Calculated properties

B2 RuHf by DFT-r2SCAN => a-axis length 3.225 Å, density 13.84 g/cm^3, nearest-neighbor distance averaged over all atoms 2.793 Å; vs expt.: a = 3.233 Å (diffraction)